First-principles data

delafossite CuGaO2, Ru-on-Ga substitution, 25% Ru substitution
functional: evGW@r2SCAN
calculated widest gap near the Fermi level: 1.476 eV
calculated gap between filled and empty levels: 1.476 eV
expt.: undoped CuGaO2 (R-3m): band gap = 2.55 eV (powder, optical absorption)

CuBSSe (Cc), Te-on-S substitution, on 1 of 10 sublattice sites
functional: hybrid DFT (HSE06)
calculated widest gap near the Fermi level: 2.315 eV
calculated gap between filled and empty levels: 2.315 eV

In3AlP4 (indium aluminum phosphide) (I-42m), neutral vacant Al site, 32-atom host supercell
functional: DD-r2SCANH
remark: doubtful: the moment doesn't fit the electron count, so bands are partly filled on this k-mesh
calculated widest gap near the Fermi level: 1.470 eV
calculated gap between filled and empty levels: 0.000 eV
net spin moment of the cell: 0.750 μB
largest spin moment on one atom: 0.087 μB
expt.: In3AlP4 (alloy, P63mc): band gap = 2.05 eV (nanostructure, 300 K, cathodoluminescence)

RbTlS5 (rubidium thallium sulfide) (Cm)
functional: LAK
calculated widest gap near the Fermi level: 1.987 eV
calculated gap between filled and empty levels: 1.987 eV

Zn2PBr (I-42d)
functional: HISS
calculated widest gap near the Fermi level: 3.278 eV
calculated gap between filled and empty levels: 3.278 eV

HfW2O8 (P-3m1)
functional: DD-r2SCANH
calculated widest gap near the Fermi level: 6.782 eV
calculated gap between filled and empty levels: 6.782 eV

MgBi4O8 (magnesium bismuth oxide) (P-1)
functional: DFT-PBEsol
remark: doubtful
calculated widest gap near the Fermi level: 0.756 eV

LiSr4B3N6 (Im-3m)
functional: hybrid DFT (HSE06)
calculated widest gap near the Fermi level: 3.216 eV
calculated gap between filled and empty levels: 3.216 eV

Ba2BiTaO6 (R-3), Lu substituting for Bi, 1 in 4
functional: DFT (r2SCAN)
calculated widest gap near the Fermi level: 2.971 eV
calculated gap between filled and empty levels: 2.971 eV
expt.: Ba2BiTaO6 (R-3): band gap = 3.2 eV (film, 40 nm, optical absorption)

CrCdO6I (P312)
functional: N12-SX
remark: not the ground state
calculated widest gap near the Fermi level: 2.329 eV
calculated gap between filled and empty levels: 2.329 eV
largest spin moment on one atom: 2.720 μB

LiSc2NbO6 (lithium scandium niobium oxide) (R3), neutral vacant Sc site (site 2 of 2), 40-atom host supercell
functional: hybrid DFT (HSE06)
calculated widest gap near the Fermi level: 2.725 eV
calculated gap between filled and empty levels: 2.310 eV
net spin moment of the cell: 1 μB
largest spin moment on one atom: 0.799 μB

Ba4GeBr4 (C2/m), neutral Ge-on-Br antisite defect (5-fold site), 27-atom host supercell
functional: PBE0-1/3
remark: doubtful
calculated widest gap near the Fermi level: 1.534 eV
calculated gap between filled and empty levels: 1.534 eV
net spin moment of the cell: 3 μB

γ-GaSe (R3m), Au substituting for Ga (site 1 of 2), 1 in 14
functional: r2SCAN+D3(BJ)
calculated widest gap near the Fermi level: 0.736 eV
calculated gap between filled and empty levels: 0.187 eV
expt.: undoped GaSe (R3m): band gap = 2.01 eV (295 K, photoluminescence peak)

BiGaO3 (bismuth gallium oxide) (Cm)
functional: DFT (r2SCAN)
calculated widest gap near the Fermi level: 2.667 eV
calculated gap between filled and empty levels: 2.667 eV

AuSbS2 (P-1), Hf substituting for Sb, 1 in 8
functional: DFT-PBEsol
calculated widest gap near the Fermi level: 0.275 eV
calculated gap between filled and empty levels: 0.000 eV

Mg2Zn4S3Se3 (Cm), neutral S vacancy (site 1 of 3), 24-atom cell
functional: DD-r2SCANH
calculated widest gap near the Fermi level: 2.585 eV
calculated gap between filled and empty levels: 2.585 eV

Cu2Ga2S3Te (C2)
functional: hybrid DFT (HSE06)
calculated widest gap near the Fermi level: 1.821 eV
calculated gap between filled and empty levels: 1.821 eV

Ga2Te5 (gallium telluride) (I4/m), Rh-on-Ga substitution, on 1 of 8 sublattice sites
functional: SCAN+rVV10
calculated widest gap near the Fermi level: 0.665 eV
calculated gap between filled and empty levels: 0.665 eV
expt.: Ga2Te5 (I4/m): smallest direct gap = 1.36 eV (film, optical absorption corrected for scattering)

Ca2PbI6 (calcium lead iodide) (P-31m), neutral O at an interstitial site, 27-atom host supercell
functional: HSE03
calculated widest gap near the Fermi level: 2.857 eV
calculated gap between filled and empty levels: 2.857 eV

rock-salt PbSe (Fm-3m), Si substituting for Pb, 6.25% Si
functional: hybrid DFT (HSE06)
calculated widest gap near the Fermi level: 0.500 eV
calculated gap between filled and empty levels: 0.500 eV
expt.: undoped PbSe (rocksalt, Fm-3m): band gap = 0.26 eV (direct)

SnB2TiO6 (R-3)
functional: RS-DDH
calculated widest gap near the Fermi level: 3.470 eV
calculated gap between filled and empty levels: 3.470 eV

Sn7ZnO8 (tin zinc oxide) (Amm2), neutral vacant Sn site (site 1 of 5), 32-atom host supercell
functional: DFT (LDA)
calculated widest gap near the Fermi level: 0.938 eV
calculated gap between filled and empty levels: 0.127 eV

Ruddlesden-Popper Ba2ZrO4, Rh-on-Zr substitution, on 1 of 5 sublattice sites
functional: hybrid DFT (HSE06)
calculated widest gap near the Fermi level: 2.276 eV
calculated gap between filled and empty levels: 1.789 eV
net spin moment of the cell: 1 μB
largest spin moment on one atom: 0.683 μB

Sr3NBi (P63/mmc)
functional: optPBE-vdW
calculated widest gap near the Fermi level: 0.314 eV
calculated gap between filled and empty levels: 0.314 eV
expt.: Sr3NBi (Pm-3m): band gap = 0.89 eV (powder, diffuse reflectance)

geikielite (MgTiO3) (R-3), Te-on-Ti substitution, on 1 of 8 sublattice sites
functional: DFT (r2SCAN)
calculated widest gap near the Fermi level: 1.967 eV
calculated gap between filled and empty levels: 1.967 eV
expt.: undoped MgTiO3 (geikielite, R-3): band gap = 3.7 eV

NbCl2BrI (Immm)
functional: HSE06+D3(BJ)
calculated widest gap near the Fermi level: 1.935 eV
calculated gap between filled and empty levels: 1.935 eV

MgZn2Te3 (magnesium zinc telluride) (I-4m2)
functional: evGW0@r2SCAN
calculated widest gap near the Fermi level: 2.812 eV
calculated gap between filled and empty levels: 2.812 eV

Sc6AlN7 (scandium aluminum nitride) (C2/m), neutral vacant N site (site 3 of 4), 42-atom host supercell
functional: DFT-PBEsol
calculated widest gap near the Fermi level: 0.525 eV
calculated gap between filled and empty levels: 0.000 eV

Mg2Cd3HgTe6 (magnesium cadmium mercury telluride) (P-4m2), In-on-Mg substitution, on 1 of 8 sublattice sites
functional: r2SCAN+rVV10
calculated widest gap near the Fermi level: 0.961 eV
calculated gap between filled and empty levels: 0.000 eV

Ag3PS4 (Pmn21), Zr-on-Ag substitution (site 1 of 2), on 1 of 12 sublattice sites
functional: SCAN+rVV10
remark: doubtful
calculated widest gap near the Fermi level: 0.641 eV
expt.: undoped Ag3PS4 (Pmn21): optical gap = 2.43 eV (at room temperature, by diffuse reflectance)

NaCaLaF6 (sodium calcium lanthanum fluoride) (P3)
functional: HLE17
calculated widest gap near the Fermi level: 4.661 eV
calculated gap between filled and empty levels: 4.661 eV

AgCuInGaSe4 (I-4), Hg substituting for In, 1 in 4
functional: hybrid DFT (HSE06)
calculated widest gap near the Fermi level: 0.963 eV
calculated gap between filled and empty levels: 0.000 eV